DFT results

- MnV3Ta2 in R-3m, #166: DFT (PBEsol) a 4.972 Å, unit-cell parameter c 11.89 Å
- Hf3CN2 in I4/mmm, #139, (110)-oriented surface, 11.4 Å film: DFT (r2SCAN) work function 2.43 eV
- ZrHf2S2Se4 in P3m1, #156, As_{Se} center (site 3 of 4), 1 in 16: PBE+D3(BJ) (remark: doubtful: the moment doesn't fit the electron count, so bands are partly filled on this k-mesh) net spin magnetic moment per cell 0.627 Bohr magnetons, largest atomic spin magnetic moment 0.093 Bohr magnetons
- GaIn3As4 in P-43m, #215: DFT (PBE) a 6.079 Å
- HfV2H4 in I41/a: DFT (LDA) calculated energy gap 0.00 eV
- Mo3WS8 in Pm, #6, 2D sheet, 1 layer: DFT (r2SCAN) ionisation energy 6.05 eV
- Cd2SSe in Pmn2_1, #31, (100)-oriented surface, 8.4 Å film: rVV10 (remark: doubtful: it includes the strain energy of another functional's geometry) surface energy γ 0.48 J/m2
- TiHf2N3 in C2/m, #12, (100)-oriented surface, 6.6 Å film: vdW-DF-cx work function 2.42 eV
- GaInSSe in P-6m2, #187: r2SCAN0 calculated largest energy gap near the Fermi level 2.612 eV, calculated energy of the lowest unoccupied state relative to the highest occupied state 2.612 eV
- Ga2PAs in Pmn2_1, #31, Te_{P} center, 1 in 8: DFT (LDA) calculated largest energy gap near the Fermi level 0.720 eV, calculated energy of the lowest unoccupied state relative to the highest occupied state 0.000 eV; vs observed: undoped Ga2PAs (alloy, F-43m): band gap = 2.0 eV (300 K)
- TiHfN2 in P-3m1, #164, (10-10)-oriented surface, 5.3 Å film: DFT (PBE) calculated energy gap 0.00 eV
- WRhO2S2 in Cmmm, #65, (010)-oriented surface, 16.0 Å film: DFT (PBEsol) average nearest-neighbor distance 2.111 Å, separation of the film's two opposite outermost atomic planes 15.58 Å, shortest interatomic contact 2.020 Å
- GaAl2N3 in P3m1, neutral N vacancy (site 3 of 6), 48-atom cell: DFT (PBEsol) (remark: doubtful: the moment doesn't fit the electron count, so bands are partly filled on this k-mesh) net spin magnetic moment per cell 0.500 Bohr magnetons, largest atomic spin magnetic moment 0.043 Bohr magnetons
- Ga2Al2N3As in P3m1, Fe substituting for Ga (4-fold site), 1 in 8: MACE-MPA-0 (machine-learned potential) substitution energy 1.78 eV
- NbTaAl2O8 in Pnc2, #30, neutral Al_{Nb} center, 48-atom cell, from the pure elements: SevenNet-l3i5 (machine-learned potential) E_form 3.92 eV
- CrVCl6, 2D sheet: DFT (PBE) (remark: doubtful: the cell and its end members may not have kept one structure) ΔE_mix vs. isostructural 2D CrCl3 and 2D VCl3 13.89 meV atom⁻¹
- Zn2Mg3O5 in C2/m, #12: MACE-MPA-0 (machine-learned potential) G_H 88.35 GPa, modulus of elasticity (Hill average) 223.6 GPa
- NbTiZrN3 in Imm2, #44, neutral V_{N} center (site 1 of 3), 30-atom cell, from the pure elements: DFT (r2SCAN) E_form 2.82 eV
- Nb6BiSb in Pm-3, Sn substituting for Sb, 1 in 4: DFT (PBE) (remark: doubtful) electronic density of states near the Fermi level (within about 0.4 eV) 0.614 states/eV per atom
- BaCsI3 in Pnma, #62, (100)-oriented surface, 9.1 Å film: DFT (PBEsol) ionisation energy 6.01 eV
- Sb4Se3Te3 in Cm, #8: r2SCAN+rVV10 (remark: doubtful: the gap is so narrow that the bands may be crossed or inverted) calculated smallest direct gap 0.111 eV
- Ga2AlAs3 in Imm2, (010) surface, 12.2 Å film: PBE+D3 calculated smallest direct gap 1.180 eV
- Si6C5Ge in Cm, #8, As_{C} center (site 3 of 5), 1 in 15: DFT (PBE) a 10.99 Å, length of lattice vector b 3.240 Å, unit-cell parameter c 9.679 Å, d_avg (doped site to nearest atom) 1.980 Å, ΔV/V (per-atom volumes) 4.164 %
- Al2NiCo in P4/mmm, #123, (110)-oriented surface, 6.0 Å film: DFT (r2SCAN) average nearest-neighbor distance 2.422 Å, separation of the film's two opposite outermost atomic planes 4.186 Å, shortest interatomic contact 2.381 Å